First-principles data

* WTiC2 [P-6m2]: DFT-LDA computed energy gap 0.00 eV
* tetradymite-type Sb2SeTe2 [R-3m]: DFT-LDA computed energy gap 0.00 eV [experiment: band gap = 0.34 eV (296 K, optical transmission)]
* Ga4Al4N2As5P [Cm]: RPBE computed energy gap 0.52 eV
* Co3Cl5Br [Cm]: DFT (PBEsol) computed energy gap 0.00 eV